| formula | space group | system | method | remark | ω_max(Γ) [cm⁻¹] | measured |
|---|---|---|---|---|---|---|
| UAl3 | Pm-3m | - | r2SCAN | not the ground state; doubtful; without LO-TO splitting | 269 | - |
| BaAgPb6 | P4/mmm | - | PET-MAD-S 1.6 (machine-learned potential) | without LO-TO splitting | 93 | - |
| Cd2ScPd3 | P4/mmm | - | PBEsol | without LO-TO splitting | 253 | - |
| Na5HCl4 | I4/mmm | - | PET-MAD-S 1.6 (machine-learned potential) | without LO-TO splitting | 709 | - |
| Y2Hf2Ir3 | R-3m | - | SevenNet-0 (machine-learned potential) | doubtful: it relaxed to a cell whose proportions differ from the given one's by over 8%; without LO-TO splitting | 166 | - |
| P4Te3 | R-3m | - | SevenNet-l3i5 (machine-learned potential) | doubtful: it relaxed to a cell whose proportions differ from the given one's by over 8%; without LO-TO splitting | 292 | - |
| Cu2ZnGaTe4 | I-4 | - | SevenNet-l3i5 (machine-learned potential) | without LO-TO splitting | 193 | - |
| Ba2TcS4 | I4/mmm | - | SevenNet-l3i5 (machine-learned potential) | without LO-TO splitting | 326 | - |
| Rb2K2ZnP2 | R-3m | - | PET-OMat-S (machine-learned potential) | without LO-TO splitting | 394 | - |
| Co3PdNi2 | P2/m | - | PBEsol | without LO-TO splitting | 294 | - |
| La4PtO8 | Cmmm | - | PET-OMAD-S (machine-learned potential) | without LO-TO splitting | 654 | - |
| Hf2Ga2C | R-3m | - | r2SCAN | without LO-TO splitting | 617 | - |
| Nb6C5S | P-31m | - | SevenNet-0 (machine-learned potential) | without LO-TO splitting | 630 | - |
| Sr2AuSbO6 | C2/m | - | MACE-MPA-0 (machine-learned potential) | without LO-TO splitting | 657 | - |
| Nb5Ga3C | P63/mcm | - | SevenNet-0 (machine-learned potential) | without LO-TO splitting | 518 | - |
| Ta5Cr4Mo | P4/mmm | - | PET-OMat-S (machine-learned potential) | without LO-TO splitting | 272 | - |
| TiRhCuSn | F-43m | - | PBEsol | without LO-TO splitting | 208 | - |
| ordered Mg0.5Cd0.5TlF3 | P4/mmm | - | PET-MAD-S 1.6 (machine-learned potential) | without LO-TO splitting | 520 | - |
| AgH4WNSe4 | I-4 | - | PET-OMAD-S+D3(BJ) (machine-learned potential) | without LO-TO splitting | 3206 | - |
| WZrSTe3 | P3m1 | - | rev-vdW-DF2 | without LO-TO splitting | 268 | - |
| C10H10Br2N2 | P-1 | at 4 GPa | r2SCAN+D3(BJ) | doubtful: the cell isn't fully relaxed; without LO-TO splitting | 3269 | - |
| C4H12F4O2S2Sn2 | P-1 | at 4.5 GPa | r2SCAN+D3(BJ) | without LO-TO splitting | 3231 | - |
| Li2CN2 | I4/mmm | +1% biaxial strain in the (001) plane | LDA | without LO-TO splitting | 2089 | unstrained Li2CN2 (I4/mmm): highest zone-centre phonon = 2035 cm⁻¹ (powder, diffuse-reflectance FTIR) |
| HfTiAg3 | P4mm | - | PET-OMat-S (machine-learned potential) | without LO-TO splitting | 236 | - |
| Li5HF4 | C2/m | - | PET-MAD-S 1.6 (machine-learned potential) | without LO-TO splitting | 1014 | - |
| LaZr2Pd2 | I4/mmm | - | PET-OMat-S (machine-learned potential) | without LO-TO splitting | 199 | - |
| Si2HCl5 | P21/c | at 1 GPa | r2SCAN+D3(BJ) | without LO-TO splitting | 2298 | - |
| α-NbO2 | - | +1% biaxial strain in the (001) plane | MACE-MPA-0 (machine-learned potential) | without LO-TO splitting | 606 | - |
| SnO2 | I-42d | - | PBEsol | without LO-TO splitting | 787 | SnO2 (P42/mnm): highest zone-centre phonon = 781 cm⁻¹ (Raman) |
| Pd2InSn | P4/mmm | - | HSE06 | without LO-TO splitting | 171 | - |
| Cu2SnSiP4 | I-4 | - | PBEsol | without LO-TO splitting | 450 | - |
| CaF2-type NiSi2 | - | - | PBEsol | without LO-TO splitting | 330 | - |